1. orthorhombic magnesium germanium nitride (Pna21), W_Mg center, 1 in every 8 substituted: HSE06 hybrid DFT computed maximum gap around the Fermi energy 2.622 eV, computed energy gap between occupied and unoccupied states 0.557 eV, net magnetic moment of the simulation cell (spin only) 2 μ_B; vs measured: MgGeN2 (Pna21): band gap = 4.28 eV (film, optical transmittance)
2. ScOF (Pnma), N substituting for O, 1 in 16: HSE06 hybrid DFT computed maximum gap around the Fermi energy 3.055 eV, computed energy gap between occupied and unoccupied states 2.742 eV, net magnetic moment of the simulation cell (spin only) 1 μ_B, highest spin moment of any atom 0.741 μ_B
3. monoclinic Mg8Si8SeO23 (Pm): DD-RSH-CAM (remark: doubtful: the cells may differ in a second way, such as a distortion that only some of them made, so their differences needn't come from the stated change) computed maximum gap around the Fermi energy 6.929 eV
4. monoclinic Ba2LaSbO6 (C2/m), Ge_Sb center, 1 in every 4 substituted: r²SCAN+rVV10 computed maximum gap around the Fermi energy 4.658 eV, computed energy gap between occupied and unoccupied states 0.071 eV
5. orthorhombic NbVO5 (Pnma), Bi_Nb center, 1 in every 4 substituted: HSE06 hybrid DFT computed maximum gap around the Fermi energy 2.969 eV, computed energy gap between occupied and unoccupied states 2.969 eV
6. PbFCl-type lanthanum fluorosulfide, Br_F center, doped with 6.25% bromine: r2SCAN meta-GGA computed maximum gap around the Fermi energy 1.779 eV, computed energy gap between occupied and unoccupied states 1.779 eV; vs measured: undoped LaSF (P4/nmm): optical gap = 2.8 eV (at an unstated temperature)
7. rhombohedral Ge4SSeTe2 (R3m), Bi_Te center (site 1 of 2), 1 in every 8 substituted: HSE06 hybrid DFT computed maximum gap around the Fermi energy 0.279 eV, computed energy gap between occupied and unoccupied states 0.000 eV
8. rhombohedral Al5P4Sb (R3m), As_P center (site 1 of 4), 1 in every 12 substituted: GW (G0W0 from r²SCAN) computed maximum gap around the Fermi energy 0.784 eV, computed energy gap between occupied and unoccupied states 0.784 eV
9. rhombohedral AcIrH6 (R-3m), Lu_Ac center, 1 in every 4 substituted: HSE06 hybrid DFT computed maximum gap around the Fermi energy 3.876 eV, computed energy gap between occupied and unoccupied states 3.876 eV
10. triclinic Rb6Ag3Cr3SeCl17 (P1): r²SCAN+rVV10 (remark: doubtful) computed maximum gap around the Fermi energy 0.475 eV, computed energy gap between occupied and unoccupied states 0.475 eV
11. cubic Cs2SrCdCl6 (Fm-3m), neutral V_Sr center, 40-atom simulation cell: HSE06 hybrid DFT computed maximum gap around the Fermi energy 5.094 eV, computed energy gap between occupied and unoccupied states 0.000 eV, net magnetic moment of the simulation cell (spin only) 2 μ_B, highest spin moment of any atom 0.175 μ_B
12. orthorhombic potassium silver carbonate (Pcca), neutral V_C center, 24-atom simulation cell: HSE06 hybrid DFT (remark: doubtful) computed maximum gap around the Fermi energy 1.343 eV